DFT results

WC gives β-Ge3N4 (space group No. 176) ((0001) biaxial strain, ε = -1.2%) a V/N of 12.4 Å3/atom.
PBE+D3(BJ) gives t-Te ((0001) biaxial strain, ε = +1.2%) a V/N of 32.5 Å3/atom. In the lab, unstrained Te (P3221) shows a volume of 33.77 Å³/atom (diffraction).
MACE-MPA-0 (machine-learned potential) predicts that Al2WTi (space group No. 47) (remark: without LO-TO splitting) has a maximum zone-center phonon frequency (no LO-TO splitting) of 360 cm^-1.
SCAN predicts that a sheet of TaHf3S6Se2 has a theoretical bandgap energy of 0.00 eV.
PBEsol predicts that ZnNaP (space group No. 186) has a C13 of 6.33 GPa, a C33 of 55.84 GPa, a C44 of 3.69 GPa and a Poisson's ratio νH in the Hill approximation of 0.312.
PBEsol gives LuLaO3 (space group No. 11) ((100) biaxial strain, ε = +1.2%) a V/N of 14.3 Å3/atom.
PBEsol predicts that beta-MnO2 (space group No. 136) (+1% uniaxial strain parallel to [001]) has a DOS within ~0.2 eV of EF of 0.237 states/eV per atom, a maximum spin magnetic moment on a single atom of 2.443 Bohr magnetons, a strain energy of 0.911 meV/atom and a stress along the uniaxial loading direction (positive for tension) of 3.590 GPa. Measurements on unstrained MnO2 (P42/mnm) find an ordered moment of 2.34 μB (for Mn).
rigid-ion Morse (force field) gives Zr5CaBa4O15 (space group No. 65) a V/N of 14.6 Å3/atom.
optB88-vdW gives CoMo (space group Pm-3m) a theoretical bandgap energy of 0.00 eV.
PET-OMat-S (machine-learned potential) gives NbFe3Li3O8 (space group No. 166) (+0.75% uniaxial strain parallel to [0001]) a strain energy of 0.240 meV/atom and a stress along the uniaxial loading direction (positive for tension) of 0.942 GPa.
PBEsol gives Co7Rh (space group No. 12) (+1% uniaxial strain parallel to [001]) a lattice parameter a of 8.647 Å, a cell length b of 4.965 Å, a c-axis length of 4.346 Å, a theoretical density of 9.771 g/cm3, a mean NN distance of 2.448 Å and a shortest Co nearest-neighbour distance of 2.411 Å.
PBEsol gives a sheet of CuO (lattice fixed to that of SnO) a DOS within ~0.4 eV of EF of 0.442 states/eV per atom.
PBE gives MoW3S2Se6 (space group No. 6) (remark: doubtful: it includes the strain energy of another functional's geometry) a heat of formation of -0.59 eV/atom.
rev-vdW-DF2 gives Hf2S3Se (space group P3m1) (+3% biaxial strain in the (0001) plane) a theoretical smallest direct gap of 1.352 eV.
PBEsol predicts that PbB2GeO6 (space group No. 148) has a heat of formation of -2.01 eV/atom.
MACE-MPA-0 (machine-learned potential) gives RuTiO3 (space group No. 161) a heat of formation of -2.08 eV/atom.
PET-OMAD-S (machine-learned potential) predicts that MgO (space group P42/mnm) has a V/N of 12.5 Å3/atom. When MgO (Fm-3m) is measured, the volume is 9.31 Å³/atom (296 K, diffraction).
PBE gives AlB2-type VB2 (space group P6/mmm) (-3% biaxial strain in the (0001) plane) a strain perpendicular to the (0001) plane of 1.713 %.
PBE+D3(BJ) predicts that NbSeTe (space group No. 156) ((0001) biaxial strain, ε = -1.2%) has a DOS within ~0.4 eV of EF of 0.762 states/eV per atom, a strain energy of 3.581 meV/atom and a mean in-plane stress (negative in compression) of -1.988 GPa.
PET-OMAD-S (machine-learned potential) gives C15 ZrV2 (space group Fd-3m) a V/N of 15.9 Å3/atom. As measured, it has a volume of 17.15 Å³/atom (diffraction).
PBE gives InScGe (space group No. 216) (remark: without LO-TO splitting) a maximum zone-center phonon frequency (no LO-TO splitting) of 176 cm^-1.
GW (G0W0@PBE) gives wurtzite InP a theoretical bandgap energy of 1.41 eV. Experiment gives InP (P63mc) a band gap of 1.42 eV (nanostructure, 300 K, photoluminescence).
LAK predicts that TaScO4 (space group No. 115) (at p = 7.5 GPa) (remark: doubtful) has a me* of 0.71 m_e.
LDA predicts that CrMo6WN8 (space group No. 6) ((001) biaxial strain, ε = +1%) has a distance from N to its farthest first-shell neighbor of 2.212 Å and a strain perpendicular to the (001) plane of -0.542 %.